YTiPdCu (space group F-43m, no. 216) by DFT-PBEsol (remark: without LO-TO splitting) -> highest-frequency Γ mode without LO–TO splitting 198 cm⁻¹
NaICl2 (space group P63/mmc, no. 194) by DFT-r2SCAN -> enthalpy of formation -1.2 eV per atom
ordered Si0.5Ge0.125Sn0.375 (space group R3m, no. 160), (0001) biaxial strain, ε = +2% by PET-OMAD-S (machine-learned potential) -> atomic volume 26 A^3/atom
LiCaCoH6 (space group F-43m, no. 216), (110) biaxial strain, ε = +1% by MACE-MPA-0 (machine-learned potential) -> atomic volume 9 A^3/atom
NaYOsH6 (space group F-43m, no. 216) by DFT-HSE06 -> CBM effective mass 0.69 m₀
CdHgZn2Se4 (space group P3m1, no. 156) by PET-OMAD-S (machine-learned potential) (remark: without LO-TO splitting) -> highest-frequency Γ mode without LO–TO splitting 223 cm⁻¹
TiCoCuAl (space group Pmmm, no. 47) by DFT-PBEsol -> bulk modulus 167 GPa
B2PAs (space group P-4m2, no. 115), (100) biaxial strain, ε = +0.75% by GFN1-xTB (tight binding) -> atomic volume 13 A^3/atom
K5AuI4 (space group I4/mmm, no. 139) by PET-MAD-S 1.6+D3(BJ) (machine-learned potential) -> enthalpy of formation -1.6 eV per atom
CrFe2ScN (space group P4/mmm, no. 123), fixed MoFe2ScN cell by DFT-PBEsol -> magnetization M 0.3 Bohr magnetons per atom
PbCdSn2Se4 (space group P2/m, no. 10) by GAM (remark: without LO-TO splitting) -> highest-frequency Γ mode without LO–TO splitting 138 cm⁻¹
GaPO4 (space group I-4), +1% uniaxial strain along [110] by MACE-MPA-0 (machine-learned potential) -> atomic volume 16 A^3/atom [lab value: unstrained GaPO4 (P3121): volume = 12.74 Å³/atom (293 K, diffraction)]
Mo2IrRh (space group P4/mmm, no. 123), (001) biaxial strain, ε = +0.8% by r²SCAN-L -> near-Fermi-level density of states (DOS, window half-width ≈ 0.2 eV) 0.545 states/eV per atom, Fermi-surface average of v_F 6.660 10⁵ m/s, strain energy 2.531 meV atom⁻¹, avg. in-plane stress (+ = tension) 3.871 GPa
YTaAl4 (space group F-43m, no. 216) by BEEF-vdW -> enthalpy of formation -0.3 eV per atom
Au3AgCu2 (space group P4/mmm, no. 123) by EAM (force field) -> Hill shear modulus 36.36 GPa, Hill Young's modulus E_H 99.85 GPa, c11 201.2 GPa, c12 93.98 GPa, c13 118.6 GPa, c33 135.1 GPa
antiperovskite Mg3NSb by DFT (LDA) -> calculated smallest direct gap 0.963 eV [lab value: Mg3NSb (Pm-3m): smallest direct gap = 1.3 eV (film, 295 K, optical absorption onset)]